Calculated properties

[DFT-PBE] ordered GeS0.5Te0.5 (Cm, no. 8), ε_[100] = -1.2%, uniaxial: atomic volume = 24.6 Å³/atom
[MACE-MPA-0+D3(BJ) (machine-learned potential)] ScTiTaO6 (P42nm, no. 102): atomic volume = 11.5 Å³/atom
[DFT-r2SCAN] CaGa2C2 (P2/m, no. 10): atomic volume = 14.7 Å³/atom
[PET-OMAD-S (machine-learned potential)] TaW3O8 (Pmmm, no. 47), -1.5% (100) biaxial strain: atomic volume = 11.0 Å³/atom
[DFT-PBE] TiTaNbN3 (P3m1, no. 156): atomic volume = 10.4 Å³/atom
[DFT-PBE] KScTi2O6 (P4/mmm): atomic volume = 11.5 Å³/atom
[DFT-PBE] ferroelectric LiNbO3, initial symmetry R3c: atomic volume = 10.9 Å³/atom; vs expt.: volume = 10.63 Å³/atom (293 K, diffraction)
[PBE+U] CsCuVF6 (C2/c): atomic volume = 16.6 Å³/atom
[PBE+D3(BJ)] ordered SnS1.5Se0.5 (P3m1, no. 156), pressure: 1 GPa: atomic volume = 22.6 Å³/atom
[SCAN] AgCo2Sn (F-43m, no. 216): atomic volume = 15.1 Å³/atom
[MACE-MPA-0 (machine-learned potential)] ordered Hf0.8Ti0.2C (Immm, no. 71): atomic volume = 12.2 Å³/atom
[r2SCAN+D3(BJ)] CuSe2O5 (C2/c), -1.5% biaxial strain in the (010) plane (remark: not the ground state): atomic volume = 13.3 Å³/atom; vs expt.: unstrained CuSe2O5 (C2/c): volume = 13.97 Å³/atom (292 K, diffraction)
[DFT-r2SCAN] In3Ag5O4 (C2/m, no. 12) (remark: doubtful: it relaxed to a cell whose proportions differ from the given one's by over 8%): atomic volume = 19.2 Å³/atom
[DFT (LDA)] MgSnO2 (P4mm, no. 99): atomic volume = 16.7 Å³/atom
[DFT-PBE] CuPt-ordered GaP0.5As0.5, ε_[0001] = +0.8%, uniaxial: atomic volume = 22.4 Å³/atom
[DFT-PBE] BaIrAgIn2 (I4mm, no. 107): atomic volume = 26.2 Å³/atom